{"compound": "trigonal WMo3N4", "space_group": "P-3m1", "system": "C on the N site (next to 3 Mo and 3 W), substituted fraction x = 1/16", "method": "LDA", "remark": "doubtful: it includes the strain energy of another functional's geometry", "substitutional energy [eV]": 1.18}
{"compound": "AlBN2", "space_group": "Cm", "system": "(010) surface, 5.4 Å film", "method": "HSE06@PBE", "computed bandgap [eV]": 3.34}
{"compound": "cubic Cs2LiInBr6", "space_group": "Fm-3m", "system": "neutral interstitial H atom, relative to the pure elements, supercell of 30 atoms", "method": "PBE", "defect formation energy [eV]": 1.25}
{"compound": "tetragonal Al5PAs4", "space_group": "I-4", "method": "LDA", "remark": "doubtful", "CBM effective mass [mₑ]": 0.36}
{"compound": "tetragonal Bi2O2Se", "space_group": "I4/mmm", "system": "N on the O site, substituted fraction x = 1/10", "method": "HSE06", "computed largest energy gap near the Fermi level [eV]": 1.164, "computed E_gap (HOMO-LUMO) [eV]": 0.000, "net spin magnetisation per cell [μB]": 1, "maximum spin magnetic moment on a single atom [μB]": 0.182}
{"compound": "trigonal MgCdZnTe3", "space_group": "P3m1", "method": "PBE", "hole effective mass (harmonic mean over directions) [mₑ]": 0.233, "Voigt–Reuss–Hill shear modulus [GPa]": 14.83, "Hill-averaged Young's modulus [GPa]": 39.18, "elastic modulus C11 [GPa]": 59.27, "elastic modulus C12 [GPa]": 26.21}
{"compound": "trigonal H2NiO2", "space_group": "P-3m1", "system": "sheet, 3-layer", "method": "r2SCAN", "total magnetic moment per atom [μB/atom]": 0.40}
{"compound": "kesterite Cu2ZnSiSe4", "system": "Ga on the Zn site, substituted fraction x = 1/4", "method": "r2SCAN+D3(BJ)-ATM", "substitutional energy [eV]": 1.59}
{"compound": "(110)-oriented monoclinic W6Mo surface", "space_group": "C2/m", "system": "thickness t = 4.3 Å", "method": "r2SCAN", "work function [eV]": 4.60}
{"compound": "(110)-oriented cubic CoFe surface", "space_group": "Pm-3m", "system": "thickness t = 7.9 Å", "method": "r2SCAN", "remark": "doubtful: it includes the strain energy of another functional's geometry", "γ_surf [J/m^2]": 2.67}
{"compound": "(100)-oriented tetragonal Na2HgO2 surface", "space_group": "I4/mmm", "system": "thickness t = 3.5 Å", "method": "PBE", "γ_surf [J/m^2]": 0.33}
{"compound": "Cu2Al3", "system": "(010) film, slab thickness ca. 9 Å, Miller indices {331} referred to the underlying cubic lattice", "method": "optB88-vdW", "electronic density of states near the Fermi level (within about 0.2 eV) [states/eV per atom]": 0.369}
{"compound": "Mo2S3Se", "space_group": "Pmn21", "method": "PBEsol", "computed largest energy gap near the Fermi level [eV]": 0.731, "computed E_gap (HOMO-LUMO) [eV]": 0.731, "observed": "Mo2S3Se (alloy, P63/mmc): optical gap = 1.79 eV (1 layer, photoluminescence)"}
{"compound": "In2AlGaSb4", "space_group": "I-42m", "method": "r2SCAN", "CBM effective mass [mₑ]": 0.04}
{"compound": "tetragonal In2AlSb3", "space_group": "I-4m2", "method": "PBE", "volume per atom [Å3/atom]": 34.3}
{"compound": "MgZnO2", "space_group": "C2/m", "method": "PBEsol", "computed largest energy gap near the Fermi level [eV]": 2.112, "computed E_gap (HOMO-LUMO) [eV]": 2.112, "observed": "Mg0.5Zn0.5O (alloy): band gap = 4.5 eV (film)"}
{"compound": "Ga2AlAs3", "space_group": "Imm2", "system": "(100) surface, 8.1 Å film", "method": "HSE06@PBE", "computed minimum direct band gap [eV]": 1.968}
{"compound": "tetragonal YTiSi", "space_group": "P4/nmm", "system": "neutral vacancy on the Si sublattice, calculated in a cell of 24 atoms", "method": "r2SCAN", "remark": "doubtful", "net spin magnetisation per cell [μB]": 3.471}
{"compound": "monoclinic NiPS3", "space_group": "C2/m", "system": "neutral vacancy on the P sublattice, calculated in a cell of 30 atoms", "method": "PBE+D3(BJ)", "net spin magnetisation per cell [μB]": 3.002, "maximum spin magnetic moment on a single atom [μB]": 0.942}
{"compound": "orthorhombic TiIrO4", "space_group": "Cmmm", "system": "neutral vacancy on the O sublattice (next to 2 Ir and 1 Ti), relative to the pure elements, supercell of 24 atoms", "method": "LDA", "remark": "doubtful: it includes the strain energy of another functional's geometry", "defect formation energy [eV]": 4.67}
{"compound": "trigonal In3AsSb2", "space_group": "P-3m1", "system": "Ge on the As site, substituted fraction x = 1/4", "method": "PBEsol", "substitutional energy [eV]": 0.54}
{"compound": "Ti3TaAl8", "space_group": "Imm2", "system": "neutral Al vacancy (site 4 of 8), 24-atom cell, from the pure elements", "method": "PBEsol", "defect formation energy [eV]": 2.37}
{"compound": "(100)-oriented tetragonal Zn5SeTe4 surface", "space_group": "I-4", "system": "thickness t = 4.7 Å", "method": "PBEsol", "average nearest-neighbor distance [Å]": 2.495, "extent of the slab's atomic coordinates along the surface normal [Å]": 3.985, "separation of the closest pair of atoms [Å]": 2.413}
{"compound": "SnGeO4", "space_group": "Pc", "system": "Al substituting for Ge, 1 in 4", "method": "r2SCAN", "lattice parameter along the a axis [Å]": 5.247, "lattice constant b [Å]": 7.695, "unit-cell parameter c [Å]": 5.116, "average of the 4 shortest interatomic distances from the doping site [Å]": 1.745, "relative variation of the volume per atom [%]": 2.062}